First-principles data

At the r²SCAN+D3(BJ) level, Sb substituting for Se in Cd2SSe [R3m] (14.3% Sb) shows a net spin magnetization integrated over the cell of 1 μ_B and a max. atomic spin moment ms of 0.219 μ_B. According to PBE, Ge substituting for Si in stishovite (SiO2) [P42/mnm] (1 in 8) has a calculated maximum gap around the Fermi energy of 4.487 eV and a calculated E_gap (HOMO-LUMO) of 4.487 eV. In the lab, undoped SiO2 (P42/mnm) shows an optical gap of 8.75 eV (single crystal, 290 K, optical absorption threshold). At the PBEsol level, the Al4P3As (11-20) surface [R3m] (d_slab = 5.9 Å) shows an ionization energy of 5.5 eV. At the rev-vdW-DF2 level, a sheet of Cd3Br4Cl2 [P-1] (1 layer) (remark: doubtful) shows a hole effective mass mh* harmonically averaged over directions of 1.428 m_e. According to PBEsol, the (110) surface of thortveitite-type Mg2As2O7 [C2/m] (5.1 Å film) has an electron affinity χ of 4.2 eV. According to MACE-MPA-0 (machine-learned potential), Cs3KAg4O4 [Imm2] has a shear modulus (VRH average) of 9.15 GPa, an E_VRH of 24.33 GPa, a highest Γ-point phonon frequency of the simulation cell of 475.1 cm⁻¹ and a ΔH_mix relative to CsAgO (I4/mmm) and KAgO (I4/mmm) of 11.69 meV per atom. According to WC, TaVO5 [Pnma] has a calculated maximum gap around the Fermi energy of 2.058 eV and a calculated E_gap (HOMO-LUMO) of 2.058 eV. At the r2SCAN level, a substitutional Cl impurity at the S site in Ge4STe3 [Cm] (on 1 of 4 sublattice sites) shows a lattice parameter a of 12.06 Å, a b-axis lattice constant of 8.141 Å, a c lattice constant of 4.373 Å, an average distance from the impurity site to the 3 nearest atoms of 2.854 Å and a per-atom volume change ΔV/V0 of 0.391 %. At the r2SCAN level, the PtPdSi2 (100) surface [Pmn21] (d_slab = 7.2 Å) shows a near-Fermi-level density of states (DOS, window half-width ≈ 0.2 eV) of 0.380 states/eV per atom. At the PBE level, double perovskite Cs2AgSbCl6 [Fm-3m] shows a lattice parameter a of 10.85 Å. Experimentally, Cs2AgSbCl6 (Fm-3m) has a = 10.701 Å (powder X-ray diffraction). At the LAK level, Zr substituting for W (site 2 of 3) in W7Mo [P-4m2] (7.14% Zr) shows a near-Fermi-level density of states (DOS, window half-width ≈ 0.4 eV) of 0.462 states/eV per atom. According to PBEsol, the α-tin (110) surface (d_slab = 4.6 Å, hydrogen termination) has an ionization energy of 4.9 eV. According to PET-OMat-S (machine-learned potential), Sn2GeSi [R3m] has a minimum optical phonon frequency ω_min at the Γ point (imaginary modes negative) of 42.95 cm⁻¹. At the PBE level, the (100) surface of CsLiBr2 [P4/nmm] (15.7 Å film) shows a surface formation energy of 0.1 J/m^2. At the PBE+D3(BJ) level, the InGaSb2 (11-20) surface [P3m1] (d_slab = 6.7 Å) shows an electron affinity χ of 4.2 eV. At the PBE+D3(BJ) level, a substitutional As impurity at the Te site in platinum ditelluride [P-3m1] (on 1 of 18 sublattice sites) shows an energy of substitution of 0.2 eV.